At the PBEsol level, fluorite-type LaH2 in Fm-3m, #225 shows a formation energy of -0.67 eV atom⁻¹. Experimentally, it has a formation enthalpy of -208 kJ/mol (roughly). According to r2SCAN, In5SnBiSb2Te in P1, #1 has a formation energy of -0.20 eV atom⁻¹. According to r2SCAN, Y2NiZnSi2 in Pmm2, #25 has a formation energy of -0.79 eV atom⁻¹. According to r2SCAN, Sn5S4Te in R-3m, #166 has a formation energy of -0.37 eV atom⁻¹. At the HSE06 level, K2SeSO5 in P1, #1 shows a formation energy of -1.41 eV atom⁻¹. At the PBEsol level, TlGa4AlP6 in P3m1, #156 shows a formation energy of -0.31 eV atom⁻¹. At the optPBE-vdW level, Ta2NbS6 in Cm, #8 shows a formation energy of -1.20 eV atom⁻¹. According to PBEsol, CsRb5Au2Br4 in C2/m, #12 has a formation energy of -1.26 eV atom⁻¹. At the r2SCAN level, BaVBiO6 in P312, #149 shows a formation energy of -2.07 eV atom⁻¹. According to r2SCAN, MgPt2 in P-62m, #189 has a formation energy of -0.61 eV atom⁻¹. At the PBEsol level, BaAs2InS4 in I222, #23 shows a formation energy of -0.68 eV atom⁻¹. At the PBEsol level, MnFe2Hf3Sb6 in P-31m, #162 shows a formation energy of -0.25 eV atom⁻¹. At the PBEsol level, Ba2CaBi2 in P-3m1, #164 shows a formation energy of -0.87 eV atom⁻¹. According to MACE-MPA-0 (machine-learned potential), LaHgHfAs3 in P21/m, #11 has a formation energy of -0.79 eV atom⁻¹. At the LDA level, Ti2VSi2Ge in Cmmm, #65 (remark: doubtful: it includes the strain energy of another functional's geometry) shows a formation energy of -0.49 eV atom⁻¹. At the PBEsol level, HfNbCN in I41md, #109 shows a formation energy of -1.21 eV atom⁻¹. At the PBEsol level, BaZnOS in P3m1, #156 shows a formation energy of -1.80 eV atom⁻¹. At the RPA@r2SCAN level, RbAlF4 in P4/mmm, #123 shows a formation energy of -3.63 eV atom⁻¹. According to HSE06, HfVAl2 in I4/mmm, #139 has a formation energy of -0.33 eV atom⁻¹. According to PBEsol, Y6Cr2InN3 in C2/m, #12 (remark: not the ground state) has a formation energy of -0.68 eV atom⁻¹. At the PBEsol level, Sc2Te in P63/mmc, #194 shows a formation energy of -0.65 eV atom⁻¹. At the SCAN+rVV10 level, HfAuGa in P-6m2, #187 (remark: doubtful: it relaxed to a cell whose proportions differ from the given one's by over 8%) shows a formation energy of -0.76 eV atom⁻¹. According to r2SCAN+SOC, In2Al3AsP4 in R3m, #160 has a formation energy of -0.56 eV atom⁻¹. According to r2SCAN+SOC, La2AuAg3 in Pmm2, #25 has a formation energy of -0.47 eV atom⁻¹. According to HSE06, La2Ni8PtSi in Immm, #71 has a formation energy of -0.46 eV atom⁻¹. At the HSE06 level, CaAuH3 in R3m, #160 shows a formation energy of -0.29 eV atom⁻¹. At the HSE06 level, ScZrTi2P2 in I4mm, #107 (remark: doubtful: it includes the strain energy of another functional's geometry) shows a formation energy of -1.28 eV atom⁻¹. According to HSE06, NaBeAs in P4/nmm, #129 has a formation energy of -0.48 eV atom⁻¹. At the RPA@r2SCAN level, YGaH6 in R-3m, #166 shows a formation energy of 0.02 eV atom⁻¹. At the MACE-MPA-0+D3(BJ) (machine-learned potential) level, Be4Te3S in Pm shows a formation energy of -0.37 eV atom⁻¹. At the RPA@r2SCAN level, SiGe3C4 in P-43m, #215 shows a formation energy of 0.11 eV atom⁻¹. At the HSE06 level, HfZr2C2 in R-3m, #166 (remark: doubtful: it includes the strain energy of another functional's geometry) shows a formation energy of -0.88 eV atom⁻¹.